Simulation summary

Sc4AgNi2Cd [R-3m] by BEEF-vdW -> volume 18.8 Å³/atom
Ag3HfF7 [Cm] by HSE06 hybrid DFT -> computed band gap 3.35 eV
Lu2MoWN6 [R3] by mBEEF -> hole mass (harmonic mean over directions) 0.930 m_e, median energy of the optical transitions 4.016 eV
HfGeO4 [Cmmm], -3.6% biaxial strain in the (100) plane by DFT (PBEsol) -> volume 10.5 Å³/atom; vs experiment: unstrained HfGeO4 (I41/a): volume 10.34 Å³/atom (diffraction)
AuOsSc2 [P4/mmm, No. 123] by r2SCAN meta-GGA -> volume 17.9 Å³/atom
Li2CuPS4 [I-42m] by r2SCAN meta-GGA -> computed smallest direct gap 2.186 eV
α-N [Pa-3] by HSE06+D3(BJ) (remark: doubtful) -> hole mass (harmonic mean over directions) 8.545 m_e
LiPt2Mn [Fm-3m, No. 225] by WC (remark: not the ground state) -> computed band gap 0.00 eV